Calculated properties

compound; symmetry; system; functional; remark; result; lab value
monoclinic SrCaCdS3; C2/c; -; DFT (PBEsol); without LO-TO splitting; top zone-centre optical mode 283 cm-1; -
rhombohedral NaLi2MoF6; R-3; under uniaxial strain of -1.5% in the [0001] direction; HSE06 hybrid DFT; -; "unit-cell edge length a 5.345 angstrom; c-axis length 14.69 angstrom; calculated density 3.383 g/cm3; average nearest-neighbor distance 1.931 angstrom; shortest F nearest-neighbour distance 1.872 angstrom; distance from fluorine to the furthest atom in its first coordination sphere 2.417 angstrom"; -
tetragonal WPd3; I4/mmm; -; HISS; -; calculated band-gap energy 0.00 eV; -
rhombohedral Mg6SeTe5; R3; +3% (10-10) biaxial strain; DFT (PBEsol); without LO-TO splitting; top zone-centre optical mode 265 cm-1; -
KBSiS4; I-4; -; DFT (PBEsol); -; "zero-frequency electronic refractive index (directional average) 2.231; birefringence Δn (ne − no) -0.059"; -
infinite-layer SrCuO2; P4/mmm; under uniaxial strain of +2.25% in the [100] direction; HSEsol; -; calculated band-gap energy 0.00 eV; unstrained SrCuO2 (Cmcm): band gap 1.42 eV (single crystal, 300 K, polarized absorption)
cubic Sc2TiAl; Fm-3m; -; r2SCAN meta-GGA; doubtful; lowest zone-centre optic mode frequency (negative when imaginary) 176.7 cm-1; -
tetragonal LaIrIn3; I4mm; -; r2SCAN meta-GGA; doubtful: it relaxed to a cell whose proportions differ from the given one's by over 8%; volume 24.6 Å³/atom; -
monoclinic Cu5In; C2/m; -1.5% (001) biaxial strain; HSE06 hybrid DFT; -; "DOS within ~0.2 eV of EF 0.242 states/eV per atom; E(ε) − E(0) 4.026 meV atom⁻¹; average in-plane stress (tensile positive) -3.318 GPa"; -
monoclinic B3AlN3As; Cm; -; RPA@r2SCAN; -; enthalpy of formation -0.62 eV/atom; -
trigonal In3Al3As2Sb4; P3m1; in the unit cell of In3Al3P2Sb4; HSE06 hybrid DFT; -; calculated band-gap energy 0.19 eV; -
rhombohedral RhCu; R-3m; in the unit cell of PtCu; r2SCAN meta-GGA; -; "average nearest-neighbor distance 2.640 angstrom; Rh-site bond length averaged over the 12 nearest neighbours 2.681 angstrom"; -
trigonal La3Te2S; P-3m1; at 4 GPa; SCAN+rVV10; -; volume 29.1 Å³/atom; -
Mo3In; P4/mmm; -; DFT (PBEsol); -; "DOS within ~0.2 eV of EF 0.658 states/eV per atom; average Fermi velocity 3.306 10⁵ m/s; G_Hill 76.08 GPa; Young's modulus (Voigt–Reuss–Hill average) 200.7 GPa; elastic constant C11 260.2 GPa; elastic constant C12 168.9 GPa"; -
cubic HfAuCuIn; F-43m; -; PET-OMat-S (machine-learned potential); -; lowest zone-centre optic mode frequency (negative when imaginary) 101.2 cm-1; -
orthorhombic BaCa2Zn2; Cmmm; -; PET-OMat-S (machine-learned potential); -; enthalpy of formation -0.20 eV/atom; -